Computed values

Crystal  Symmetry  System  Theory  Result  observed
Mn2Ir3Ge  P-3m1  external pressure of 6 GPa  DFT-r2SCAN  magnetization M 1.5 Bohr magnetons per atom  -
Ta2MoTe6  P-6m2  -  rev-vdW-DF2  E_form -0.3 eV/atom  -
3R-silver gallate  -  biaxially strained by +1.5% in the (0001) plane  DFT-r2SCAN  volume 12 Å^3/atom  unstrained AgGaO2 (Pna21): volume = 13.59 Å³/atom (293 K, diffraction)
LaAg4Al3  R-3m  -  DFT-PBEsol  E_form -0.2 eV/atom  -